Calculated properties

At the HSE level, silver gold sulfide (Ag2Au3S5) (C2/m) shows a theoretical smallest direct gap of 1.74 eV and a theoretical Eg (with SOC) of 0.89 eV.
According to r²SCAN, barium carbonate (BaCO3) (R-3c) has a theoretical smallest direct gap of 4.84 eV.
At the HSE level, Pb2TeSe (R-3m) shows a theoretical smallest direct gap of 0.94 eV. Experimentally, PbSe0.5Te0.5 (alloy, Fm-3m) has a band gap of 0.3 eV (300 K, optical gap).
At the HSE level, thortveitite-type indium germanate shows a theoretical smallest direct gap of 3.94 eV. In experiments on it, the band gap is 4.43 eV.
According to HSE, palladium gold titanium oxide (PdAu2TiO6) (C2/m) has a theoretical smallest direct gap of 2.21 eV.
At the HSE level, zirconium rhodium arsenide (ZrRhAs) (F-43m) shows a theoretical smallest direct gap of 2.04 eV.
At the HSE level, cadmium uranate (CdUO4) (Cmmm) shows a theoretical smallest direct gap of 3.92 eV.
According to HSE, potassium germanium iodide (KGeI3) (R3c) has a theoretical smallest direct gap of 1.82 eV.
At the HSE level, cesium thorium iodide (Cs2ThI6) (Fm-3m) shows a theoretical smallest direct gap of 3.83 eV.
According to HSE, yttrium silver sulfide (YAgS2) (Pnma) has a theoretical smallest direct gap of 3.18 eV.
At the HSE level, potassium yttrium vanadium oxide (K3YV2O8) (P-3m1) shows a theoretical smallest direct gap of 5.10 eV.
At the r²SCAN+D4 level, ThPBr (Pmmn) shows a theoretical smallest direct gap of 1.47 eV.
At the HSE level, perovskite strontium hafnium sulfide (Pnma) shows a theoretical smallest direct gap of 2.31 eV.
According to HSE, cesium cadmium scandium telluride (CsCdScTe3) (Cmcm) has a theoretical smallest direct gap of 1.81 eV.
According to r²SCAN, O3-NaScO2 has a theoretical smallest direct gap of 5.24 eV.
At the HSE level, sodium lutetium bromide (Na3LuBr6) (C2) shows a theoretical smallest direct gap of 5.84 eV.